First-principles data

Task: estimate the PET-OMAD-S (machine-learned potential) result for anatase (O2Ti) (at 5 GPa).
Answer: average volume per atom 11.0 Å³/atom
As measured, O2Ti (I41/amd) at ambient pressure has a volume of 12.01 Å³/atom (diffraction).

Q: What does DFT (PBEsol) give for tetragonal HgZn2S3 (mercury zinc sulfide) in I-4m2, #119?
A: The hole eff. mass (directional harmonic avg.) is 0.249 m0, the G_VRH is 25.96 GPa, the Young's modulus (Voigt–Reuss–Hill average) is 69.54 GPa, the c11 is 113.4 GPa and the c12 is 38.61 GPa.

Q: What does GW (G₀W₀@PBE) give for tetragonal GaAl2P3 (gallium aluminum phosphide) in I-4m2, #119?
A: The calculated electronic band gap is 2.24 eV.

Q: What does PET-OMat-S (machine-learned potential) give for tetragonal GaAlSb2 (gallium aluminum antimonide) in P-4m2, #115?
A: The lowest optical-branch frequency at the BZ center (negative for an imaginary mode) is 61.61 1/cm, the lattice thermal conductivity (κ_xx + κ_yy + κ_zz)/3 at 300 K is 30.65 W/(m K), the lattice thermal conductivity perpendicular to the c axis at 300 K is 31.46 W/(m K), the lattice contribution to the c-axis thermal conductivity at 300 K is 29.03 W/(m K) and the Tr(κ_L)/3 at 300 K with zero isotopic mass variance is 31.17 W/(m K).

Q: What does DFT (PBEsol) give for tetragonal Ta-Co-Ag compound TaCo2Ag in P4/mmm, #123?
A: The c33 is 316.8 GPa, the c44 is 151.3 GPa, the Voigt-Reuss-Hill Poisson ratio ν_VRH is 0.297, the aggregate compressional wave velocity V_P is 5.407 km/s, the isotropic aggregate V_S is 2.904 km/s and the elastic Debye temperature θ_D is 409.4 K.

Q: What does PBE+D3(BJ) give for wurtzite MgTe?
A: The average volume per atom is 33.2 Å³/atom.
In the lab, MgTe (P63mc) shows a volume of 32.42 Å³/atom (diffraction).

Task: estimate the optB88-vdW result for tetragonal Ga2InN3 (gallium indium nitride) in I-4m2, #119.
Answer: hole eff. mass (directional harmonic avg.) 0.174 m0

Q: What does PET-MAD-S 1.6 (machine-learned potential) give for tetragonal K-Mg-Bi compound KMgBi in P4/nmm, #129?
A: The average volume per atom is 33.5 Å³/atom.

Task: estimate the DFT (PBEsol) result for PbTiO3 in P4mm (+0.75% biaxial strain in the (001) plane).
Answer: E_strain 0.689 meV atom⁻¹, mean in-plane normal stress in the tension-positive convention 1.212 GPa, aggregate compressional wave velocity V_P 4.490 km/s, isotropic aggregate V_S 2.539 km/s and elastic Debye temperature θ_D 362.4 K
As measured, unstrained PbTiO3 (P4mm) has a Debye temperature of 337 K (polycrystal, calorimetric, specific heat).

Task: estimate the DFT (r2SCAN) result for B2 AlIr (at 2 GPa).
Answer: average volume per atom 13.3 Å³/atom

Task: estimate the DFT (PBEsol) result for trigonal Ni-Rh-Al compound NiRhAl in P3m1, #156 (remark: without LO-TO splitting).
Answer: highest optical phonon frequency at Γ 389 1/cm

Q: What does r2SCAN+SOC give for C15 LaRh2 in Fd-3m?
A: The average DOS within approximately ±0.2 eV of the Fermi level is 0.473 states/eV per atom.

Task: estimate the DFT (PBE) result for rock-salt ScAs in Fm-3m (+1% biaxial strain in the (001) plane).
Answer: average DOS within approximately ±0.2 eV of the Fermi level 0.136 states/eV per atom, E_strain 2.584 meV atom⁻¹ and mean in-plane normal stress in the tension-positive convention 2.019 GPa

Q: What does DFT (r2SCAN) give for rock-salt NTi?
A: The average volume per atom is 9.5 Å³/atom.
In the lab, it shows a volume of 9.51 Å³/atom (diffraction).

Q: What does DFT (r2SCAN) give for B2 MgY in Pm-3m (+2.4% uniaxial strain along [110])?
A: The lowest optical-branch frequency at the BZ center (negative for an imaginary mode) is 218.8 1/cm, the electron-phonon coupling constant λ is 0.403 and the electronic MFP λ_e (T = 300 K) is 3.995 nm.

Task: estimate the DFT-LDA result for O3-NaScO2 in R-3m.
Answer: average volume per atom 11.1 Å³/atom
In the lab, it shows a volume of 11.77 Å³/atom (diffraction).

Q: What does PET-OMAD-S (machine-learned potential) give for TiW2Al in P4/mmm?
A: The lowest optical-branch frequency at the BZ center (negative for an imaginary mode) is 116.5 1/cm.

Task: estimate the hybrid DFT (HSE06) result for Sc2BiSb in P4/mmm.
Answer: calculated electronic band gap 0.00 eV

Task: estimate the PET-OMat-S (machine-learned potential) result for double perovskite Ba2MgO6W.
Answer: lattice thermal conductivity (κ_xx + κ_yy + κ_zz)/3 at 300 K 6.221 W/(m K) and Tr(κ_L)/3 at 300 K with zero isotopic mass variance 6.271 W/(m K)

Task: estimate the DFT (PBEsol) result for Mo2AsB in P-6m2 (on the lattice of Mo2AsP).
Answer: product of resistivity and electron mean free path in the ab plane 14.48 10⁻¹⁶ Ω m² and ρλ along the c-axis 15.96 10⁻¹⁶ Ω m²

Task: estimate the DFT (PBEsol) result for hexagonal WMoN2 (tungsten molybdenum nitride) in P-6m2, #187.
Answer: average volume per atom 10.0 Å³/atom

Q: What does PET-OMAD-S (machine-learned potential) give for cubic Sr-Bi compound SrBi3 in Pm-3m, #221?
A: The average volume per atom is 30.9 Å³/atom.

Task: estimate the DFT (r2SCAN) result for hexagonal Ir-Cu compound IrCu in P-6m2, #187.
Answer: average volume per atom 13.2 Å³/atom

Task: estimate the DFT (PBEsol) result for tetragonal YInN2 (yttrium indium nitride) in P-4m2, #115.
Answer: formation energy per atom -0.77 eV atom⁻¹